First-principles data

formula & symmetry & system & functional & remark & largest single-site spin moment (m$_{max}$) [μ_B] & observed \\
\hline
FeAlO3 & R32 & - & GGA-PBEsol & - & 3.381 & - \\
NiPt$_3$Pd$_2$Au$_2$ & Fmm2 & - & revPBE & - & 0.860 & - \\
CdMnTe2 & Cm & - & DFT-LDA & - & 4.451 & - \\
Al$_{13}$In$_2$GeP$_{12}$As$_4$ & P1 & - & RPBE & doubtful & 0.010 & - \\
cubic perovskite BaRuO$_3$ & Pm$\bar{3}$m & - & HSE06 hybrid DFT & - & 1.110 & - \\
Ca$_2$Mn$_3$O$_8$ & C2/m & - & GGA-PBEsol & - & 2.757 & ordered moment 2 μB (for Mn, 4 K, neutron powder diffraction) \\
CdCr2Se4 & I41/amd & - & WC & - & 2.806 & - \\
MnS & R$\bar{3}$m & - & LAK & - & 4.391 & MnS (α, Fm-3m): ordered moment 5 μB (for Mn, 4.2 K) \\
VSe$_2$ & P$\bar{3}$m1 & 2D slab, 4 layers & HSE03 & not the ground state & 1.319 & - \\
Mo$_4$GaSe$_8$ & F$\bar{4}$3m & - & DFT-LDA & - & 0.000 & - \\
γ-HMnO2 & P21/c & - & r2SCAN meta-GGA & - & 3.207 & - \\
CrSiTe$_3$ & R$\bar{3}$ & substitutional I impurity at the Te site (I$_{\mathrm{Te}}$), 1 in 18 & r2SCAN+rVV10 & - & 3.334 & - \\
Ni2SiO4 & Fd-3m & - & DFT-LDA & - & 1.535 & Ni2SiO4 (Pnma): ordered moment 2.03 μB (for Ni, 2 K, neutron powder diffraction) \\
CrTaO$_4$ & I4$_1$md & (110)-oriented surface, 9.3 Å film & GGA-PBE & - & 2.943 & - \\
KCrP2S7 & C2 & - & GGA-PBE & - & 2.610 & - \\
tapiolite FeTa$_2$O$_6$ & - & (100)-oriented surface, 7.2 Å film & AM05 & - & 3.588 & - \\